Compound; Space group; Case; experimental value; Functional; Result
InGaSSe; R3m; -; -; PBE+D3(BJ); "cell length a 3.820 Å; c-axis length 24.00 Å; mass density 4.857 g/cm^3; mean NN distance 2.507 Å; average interlayer distance d 7.999 Å"
ordered ZnS0.5Se0.5; No. 156; I_Se center, under +1% of biaxial strain in the (0001) plane, 11.1% I; -; PBE; "cell length a 3.985 Å; c-axis length 6.520 Å; average bond length at the dopant site (4 nearest neighbors) 2.799 Å; volumetric strain based on volume per atom 1.187 %"
Cr2SiO4; No. 43; -; -; PBE; "cell length a 5.748 Å; length of lattice vector b 11.07 Å; c-axis length 9.939 Å"
AgNiAl; No. 107; -; -; PBE; "cell length a 3.005 Å; c-axis length 9.425 Å; mass density 7.553 g/cm^3; mean NN distance 2.538 Å; minimum interatomic distance 2.424 Å"
t-ZrO2; -; -; a = 3.599, c = 5.159 Å (powder X-ray diffraction); r2SCAN; "cell length a 3.603 Å; c-axis length 5.226 Å"
B2AlP2Sb; No. 156; Si_Sb center, 1 in 4; -; PBE; "cell length a 3.550 Å; c-axis length 9.009 Å; average bond length at the dopant site (3 nearest neighbors) 2.055 Å; volumetric strain based on volume per atom -3.541 %"
ordered Si0.5Ge0.5; No. 2; P_Si center (next to 1 Ge and 3 Si), 1 in 16; -; PBEsol; "cell length a 3.925 Å; length of lattice vector b 6.798 Å; c-axis length 6.783 Å; average bond length at the dopant site (4 nearest neighbors) 2.363 Å; volumetric strain based on volume per atom -0.552 %"
TiAu2; No. 139; Ta_Ti center, 20% Ta; -; PBEsol; "cell length a 3.420 Å; c-axis length 8.487 Å; average bond length at the dopant site (10 nearest neighbors) 2.814 Å; volumetric strain based on volume per atom 0.718 %"